When unstrained TiSe2 (1T, normal (undistorted) phase, P-3m1) is measured, the band gap is 0.08 eV (single crystal, ARPES). Calculations on TiSe2 in R-3m (+1.6% biaxial strain in the (0001) plane) with rev-vdW-DF2 yield a calculated E_gap of 0.00 eV.